DFT results

NiAl7 (I4/mmm, no. 139) was studied in r²SCAN, where its G_Hill equals 63.23 GPa, its VRH-averaged elastic modulus E equals 158.6 GPa, its C11 equals 169.3 GPa, its C12 equals 92.63 GPa, its C13 equals 60.79 GPa and its C33 equals 202.3 GPa. K2LiAg3V2O8 (P-4, no. 81) was studied in GGA-PBEsol, where its calculated band gap equals 1.60 eV. KNaCdSnS4 (I-4, no. 82) ([100], [001] shear strain component = +1.5%) was studied in GGA-PBEsol, where its hole conductivity effective mass (directional harmonic mean) equals 0.838 m_e, its E_strained − E_unstrained equals 0.229 meV atom⁻¹ and its τ_shear equals 0.183 GPa. Within M05-2X, CsNa2As (R-3m, no. 166) is found to have a calculated minimum direct band gap of 2.405 eV. Within evGW0@r2SCAN, CdTiO3 (cadmium titanate) (Pnma, no. 62) is found to have a calculated minimum direct band gap of 3.845 eV. Measurements on it find a band gap of 2.8 eV (powder, diffuse reflectance). Na2SiMoN4 (I-4, no. 82) (same cell size and shape as Na2GeMoN4) was studied in GGA-PBEsol (remark: doubtful), where its hole conductivity effective mass (directional harmonic mean) equals 1.789 m_e. Within OFR2, Zr6O2N (P-31m, no. 162) is found to have a formation energy from the elements of -1.70 eV atom⁻¹. Within r²SCAN, Mo2S3 (molybdenum sesquisulfide) (P21/m, no. 11) is found to have a cell parameter a of 6.141 Å, a cell length b of 3.205 Å, a c-axis lattice parameter of 8.698 Å, a mass density of 5.731 g/cm3, an avg. NN distance r_NN of 2.383 Å and a cell angle beta (conventional cell) of 102.8 °. Experiment gives Mo2S3 (P21/m) a density of 5.91 g/cm³ (monoclinic). Within vdW-DF3-opt1, MgNb2O6 (magnesium niobate) (P-31m, no. 162) is found to have a calculated minimum direct band gap of 3.235 eV. Experiment gives MgNb2O6 (Pbcn) an optical gap of 4.2 eV (single crystal, 15 K, optical absorption edge). Within HSE06@PBE, MgZn7O8 (Cm, no. 8) (biaxially strained by +1.6% in the (100) plane, cell otherwise fixed) is found to have a calculated minimum direct band gap of 2.750 eV. beta-InSe (P63/mmc) (+1% biaxial strain in the (0001) plane) was studied in SevenNet-l3i5+D3(BJ) (machine-learned potential), where its frequency of the lowest Γ-point optical mode (negative values denote imaginary frequencies) equals 17.26 1/cm. Hf2CoRh (P4/mmm, no. 123) was studied in PET-OMat-S (machine-learned potential) (remark: without LO-TO splitting), where its highest optical phonon frequency at Γ equals 164 1/cm. Within PBEsol+SOC, WNiCoCu (F-43m, no. 216) (remark: doubtful) is found to have a density of states within about 0.2 eV of the Fermi energy of 1.052 states/eV per atom and a maximum local spin moment of 0.377 μB. Within PET-OMAD-S+D3(BJ) (machine-learned potential), S (sulfur) (P21/c, no. 14) (-2.4% [001] uniaxial strain) is found to have an E_strained − E_unstrained of 0.655 meV atom⁻¹ and a uniaxial stress σ (positive in tension) of -0.431 GPa. Within WC, FeRu2 (I4/mmm) is found to have a formation energy from the elements of 0.10 eV atom⁻¹. Within HSE06+D3, C16H10HgN4S4 (C2, no. 5) ((001)-plane biaxial strain: -0.8%) is found to have a calculated band gap of 3.56 eV. alpha-carbon tetrafluoride was studied in HSE06+D3 (remark: doubtful: the pseudopotential, basis or grid may have caused an error), where its calculated band gap equals 11.85 eV. SrO2 (C2/c) (+2.25% shear strain between [010] and [001]) was studied in MS-B86bl (remark: doubtful: the differences between the cells may be largely numerical noise or rounding), where its hole conductivity effective mass (directional harmonic mean) equals 1.724 m_e. Ag4AlGa3Se8 (C2, no. 5) was studied in N12-SX, where its calculated minimum direct band gap equals 1.577 eV. Within PET-OMat-S (machine-learned potential), CrMnAl2 (P4/mmm, no. 123) is found to have a C44 of 117.7 GPa, a Poisson's ratio (Hill) of 0.214, a polycrystalline longitudinal sound velocity of 6.666 km/s, an isotropic aggregate V_S of 4.022 km/s and a Debye temperature from elastic constants of 555.6 K. Ti3Ru2Cu (P-3m1, no. 164) was studied in r²SCAN, where its formation energy from the elements equals -0.57 eV atom⁻¹. Within mBJ, CH4N2Te (Pnma) is found to have a calculated band gap of 3.50 eV. Within PBEsol+SOC, CoCuO4 (Cmmm) is found to have a magnetic moment per atom of 0.34 μB per atom. Within GGA-PBEsol, Al4BP5 (I-4m2) (remark: without LO-TO splitting) is found to have a highest optical phonon frequency at Γ of 620 1/cm.